Computed values

At the rev-vdW-DF2 level, a sheet of CuSnO2 (space group P4mm) (3 layers) (remark: doubtful) shows a density of states within about 0.2 eV of the Fermi energy of 0.383 states/eV per atom. According to PBE, the (110) surface plane of HfVO<sub>4</sub> (space group I4<sub>1</sub>md, tetragonal) (7.1 Å film) has a conduction band minimum below the vacuum level of 4.7 eV. At the HSE06 level, Si2CGe (space group I-42d) shows a theoretical bandgap energy of 1.1 eV. According to PBEsol, the (001) surface plane of rock-salt rubidium fluoride (14.4 Å film) (remark: doubtful: it includes the strain energy of another functional's geometry) has a surface energy γ of 0.2 J m⁻². At the PBEsol level, the (110) surface plane of blue gold (AuIn<sub>2</sub>) (11.5 Å film) shows a surface energy γ of 0.7 J m⁻². At the LDA level, the (010) surface plane of CoNiSi<sub>2</sub> (space group Pmc2<sub>1</sub>, orthorhombic) (5.8 Å film) shows a density of states within about 0.2 eV of the Fermi energy of 0.782 states/eV per atom. According to PBE+D3(BJ), a chlorine-on-sulfur substitution (ClS) (next to 3 Sn) in TiSnS<sub>4</sub> (space group P-3m1, trigonal) (25% Cl) has a unit cell dimension a of 3.559 Å, a c of 11.67 Å, an average of the 3 shortest interatomic distances from the doping site of 2.793 Å and a lattice volume change on a per-atom basis of 4.438 %. At the PBE level, the (11-20) surface plane of CaMn<sub>2</sub>P<sub>2</sub> (space group P-3m1, trigonal) (3.7 Å film) shows a density of states within about 0.2 eV of the Fermi energy of 0.567 states/eV per atom, an electron spin polarization in an energy window around E<sub>F</sub> of -30.06 % and a maximum local spin moment of 3.051 Bohr magnetons. According to LDA, a neutral arsenic-on-aluminum antisite (AsAl) in aluminium arsenide (32-atom cell) has a theoretical widest gap in the density of states around E<sub>F</sub> of 0.550 eV and a theoretical energy gap between occupied and unoccupied states of 0.550 eV. Experiment gives undoped AlAs (F-43m) a band gap of 2.23 eV. At the r2SCAN+D3(BJ) level, a lead-on-indium substitution (PbIn) in ordered In<sub>0.5</sub>Ga<sub>0.5</sub>Se (space group P-6m2, hexagonal) (1 in 8) (remark: doubtful: the moment doesn't fit the electron count, so bands are partly filled on this k-mesh) shows a net spin magnetisation per cell of 0.778 Bohr magnetons and a maximum local spin moment of 0.142 Bohr magnetons. According to r²SCAN, Rb<sub>2</sub>B<sub>2</sub>SeS<sub>5</sub> (space group P2<sub>1</sub>, monoclinic) has a m<sub>h</sub>* (harmonic average over directions) of 1.475 mₑ and a mixing energy relative to RbBSe<sub>3</sub> and RbBS<sub>3</sub> in the P21/c structure of -5.317 meV atom⁻¹. At the HSEsol level, the (001) surface plane of SnOS (space group P2<sub>1</sub>3, cubic) (5.7 Å film) shows a conduction band minimum below the vacuum level of 5.4 eV. According to PBE, Cd<sub>4</sub>SeS<sub>2</sub>Te (space group Pm, monoclinic) has a calculated density of 5.104 g/cm^3, an average distance from each atom to its closest neighbor of 2.621 Å, a unit cell dimension a of 6.140 Å, a b-axis length of 4.363 Å, a c of 8.750 Å and a β angle of the conventional unit cell of 90.04 degrees. At the PBEsol level, a film, in (0001) orientation, of FeCo<sub>2</sub> (about 12 Å thick ({111} on the underlying cubic axes), with Ir for the outermost Co) shows an average distance from each atom to its closest neighbor of 2.453 Å, a distance between the outermost atomic planes of 10.32 Å and a first-neighbor distance from a substitutional site to the film's host atoms of 2.557 Å. According to RPBE, the (100) surface plane of YSc<sub>2</sub>InN<sub>4</sub> (space group I4/mmm, tetragonal) (7.0 Å film) has an E<sub>vac</sub> − E<sub>VBM</sub> of 3.3 eV. At the PBE level, a neutral boron interstitial (B<sub>i</sub>) in TiNi<sub>2</sub>AuZn<sub>2</sub> (space group P4mm, tetragonal) (24-atom cell) shows a density of states within about 0.4 eV of the Fermi energy of 0.624 states/eV per atom. According to PBEsol, MgZnO2 (space group Pm) has an atomic volume of 12 Å³ per atom. At the GFN1-xTB (tight binding) level, TiW<sub>2</sub>SnS<sub>8</sub> (space group C2/m, monoclinic) shows an aggregate shear-wave velocity V<sub>S</sub> of 2.025 km s⁻¹ and a Debye temperature derived from elastic moduli of 251.7 K. At the PET-OMAD-S (machine-learned potential) level, coloradoite (mercury(II) telluride) shows a G<sub>Hill</sub> of 8.85 GPa, a VRH-averaged elastic modulus E of 24.61 GPa, a c<sub>11</sub> of 42.46 GPa, a c<sub>12</sub> of 34.82 GPa, a c<sub>44</sub> of 15.36 GPa and a Poisson's ratio (Voigt–Reuss–Hill average) of 0.390. In the lab, HgTe (F-43m) shows a shear modulus of 14.7 GPa, a Young's modulus of 39.4 GPa (290 K, Hill average from single-crystal stiffnesses), a C11 of 54.8 GPa (zincblende, 290 K), a C12 of 35.8 GPa (zincblende, 300 K), a C44 of 21.1 GPa (zinc blende, 300 K) and a Poisson's ratio of 0.344 (isotropic average of measured elastic constants). According to PBE, a film, in (001) orientation, of hafnium(IV) carbide (about 12 Å thick, with Zr for the outermost Hf) has a density of states within about 0.2 eV of the Fermi energy of 0.154 states/eV per atom. According to PBE, Cd4Se3S (space group Pm-3m) has a formation energy from the elements of -0.5 eV/atom. At the HSE06 level, a neutral titanium vacancy (VTi) (site 2 of 2) in ordered Zr<sub>0.25</sub>Ti<sub>0.75</sub>O<sub>2</sub> (space group C222, orthorhombic) (36-atom cell) shows a theoretical widest gap in the density of states around E<sub>F</sub> of 2.212 eV, a theoretical energy gap between occupied and unoccupied states of 0.343 eV and a maximum local spin moment of 1.122 Bohr magnetons. According to HSEsol, the (110) surface plane of common salt (9.9 Å film) has a theoretical bandgap energy of 5.6 eV. Experimentally, bulk NaCl (Fm-3m) has a band gap of 8.9 eV. According to PBE, the (11-20) surface of WSi3C4 (space group P3m1) (6.2 Å film) has a surface energy γ of 2.2 J m⁻². At the LDA level, a 2D sheet of gallium monotelluride (remark: doubtful: it includes the strain energy of another functional's geometry) shows a formation energy from the elements of -0.3 eV/atom. At the PBEsol level, a neutral molybdenum vacancy (VMo) in ordered W<sub>0.5</sub>Mo<sub>0.5</sub>N (space group P6<sub>3</sub>/mmc, hexagonal) (32-atom cell) shows a density of states within about 0.4 eV of the Fermi energy of 0.368 states/eV per atom. At the r²SCAN level, a neutral Ta vacancy in TaAsP (space group C2/m) (36-atom cell) shows a density of states within about 0.4 eV of the Fermi energy of 0.237 states/eV per atom. According to WC, a 2D sheet of MgH<sub>2</sub>O<sub>2</sub> has a conduction band minimum below the vacuum level of 1.1 eV. At the LDA level, α-tin(II) oxide (space group P4/nmm, tetragonal) (remark: doubtful: it includes the strain energy of another functional's geometry) shows a formation energy from the elements of -1.6 eV/atom. In the lab, it shows a formation enthalpy of -286 kJ/mol (tetragonal). According to AM05, the (11-20) surface plane of ordered Ga<sub>0.75</sub>Al<sub>0.25</sub>N (space group P3m1, trigonal) (6.3 Å film) has an E<sub>vac</sub> − E<sub>VBM</sub> of 5.8 eV. At the PBE+D3(BJ) level, a neutral hydrogen interstitial (H<sub>i</sub>) in demicheleite-(Cl) (bismuth thiochloride) (24-atom cell) shows a largest displacement of a host atom of 0.484 Å. According to r²SCAN, the (110) surface plane of ThPdSn (space group F-43m, cubic) (9.5 Å film) has an average distance from each atom to its closest neighbor of 2.806 Å, a distance between the top and bottom atomic planes of the slab of 7.307 Å and a smallest interatomic separation of 2.756 Å.